Computed values

Within DFT-PBE, an atomically thin sheet of cobaltous chloride (CoCl2) (biaxial strain ε_∥ = +1.2%) is found to have a highest spin magnetic moment among all atomic sites of 2.517 Bohr magnetons, a strain energy of 1.599 meV per atom and a mean in-plane stress (σ_xx + σ_yy)/2 (negative in compression) of 0.576 N/m. Within DFT-PBEsol, Mn2CoPd (P4/mmm) is found to have an a-axis length of 2.924 Å, a lattice parameter c of 6.003 Å, a mass density of 8.907 g/cm³, an average nearest-neighbor distance ⟨d_NN⟩ of 2.519 Å, a shortest bond length from Co to its first coordination sphere of 2.480 Å and a maximum first-shell Co–neighbour separation r_max of 2.480 Å. Within DFT-PBEsol, VNbO4 (Cmmm) (magnetic moments reversed on every other (010) plane) is found to have a total magnetic moment per atom of 0.00 μB per atom. Within DFT (LDA), Nb3Sb (Pm-3n) (+2% biaxial strain in the (111) plane) is found to have a mean density of states in a window of roughly ±0.2 eV centred on E_F of 0.609 states/eV per atom. Within DFT-PBE, Cs4SnPBr3 (P-6m2) is found to have a mass density of 3.264 g/cm³, an average nearest-neighbor distance ⟨d_NN⟩ of 3.388 Å, an a-axis length of 10.55 Å, a lattice parameter c of 4.856 Å and a mean bond length between the Br site and its 6 nearest neighbours of 3.791 Å. YbMn2Sb2 (P-3m1) was studied in DFT-r2SCAN (remark: doubtful: it includes the strain energy of another functional's geometry), where its formation enthalpy equals -0.64 eV/atom. AlB7P8 (Imm2) was studied in PBE+D3(BJ) (remark: doubtful: the gap is so narrow that the bands may be crossed or inverted), where its computed band-gap energy equals 0.08 eV. CSi7 (Amm2) (under biaxial strain of +2.4% in the (100) plane) was studied in MACE-MPA-0 (machine-learned potential), where its V/N equals 18.3 Å³ per atom. cubic Laves phase SrRh2 was studied in revPBE, where its mean density of states in a window of roughly ±0.2 eV centred on E_F equals 1.203 states/eV per atom. potassium yttrium tetrafluoride (KYF4) (R-3m) (applied [0001]–[1-100] shear of +1.5%) was studied in DFT-PBE, where its average nearest-neighbor distance ⟨d_NN⟩ equals 2.316 Å, its shortest bond length from F to its first coordination sphere equals 2.159 Å and its maximum first-shell F–neighbour separation r_max equals 2.498 Å. Ca2AsVO6 (I4/m) was studied in DFT-PBEsol (remark: doubtful: the run may have ended in a false, metastable or unconverged electronic or spin state), where its total magnetic moment per atom equals 0.19 μB per atom. MgIn2SbP (P63mc) was studied in MACE-MPA-0 (machine-learned potential), where its V/N equals 26.9 Å³ per atom. Within DFT-PBE, Fe2OTe (P21/m) is found to have a formation enthalpy of -0.41 eV/atom. An atomically thin sheet of arsenous iodide (AsI3) (biaxial strain ε_∥ = +1%) was studied in WC, where its E_vac − E_CBM equals 3.95 eV. Within DFT (LDA), BeHgZn2Te4 (C2) (under biaxial strain of +2.4% in the (001) plane) is found to have a directionally averaged hole effective mass (harmonic mean) of 0.152 m_e. Ti3PtSi4 (Pm) was studied in MACE-MPA-0 (machine-learned potential), where its min. optical phonon freq. at Γ (imag. as negative) equals 69.38 cm-1. NiAl2 (Fm-3m) was studied in DFT-PBEsol, where its bulk elastic modulus equals 120 GPa. SnPbSi2O8 (Imm2) was studied in mBJ, where its conduction-band effective mass equals 0.32 m_e. Within DFT-r2SCAN, yttrium monoaluminate (YAlO3) (R32) is found to have a computed band-gap energy of 4.91 eV. Ga2InP2Sb (P3m1) was studied in DFT (LDA), where its min. optical phonon freq. at Γ (imag. as negative) equals 43.76 cm-1. Within DFT-r2SCAN, Cd5SSe2Te2 (Imm2) is found to have a formation enthalpy of -0.66 eV/atom. Nowotny–Juza lithium zinc phosphide was studied in PBEsol+D3, where its V/N equals 14.9 Å³ per atom. In the lab, it shows a volume of 16.08 Å³/atom (diffraction). Within DFT-PBE, rock-salt cadmium monosulfide is found to have a computed direct band gap of 1.550 eV. When CdS (P63mc) is measured, the band gap is 2.4 eV (bulk). Mg2CdZn5Se8 (R3m) was studied in PET-OMat-S (machine-learned potential), where its bulk elastic modulus equals 51 GPa.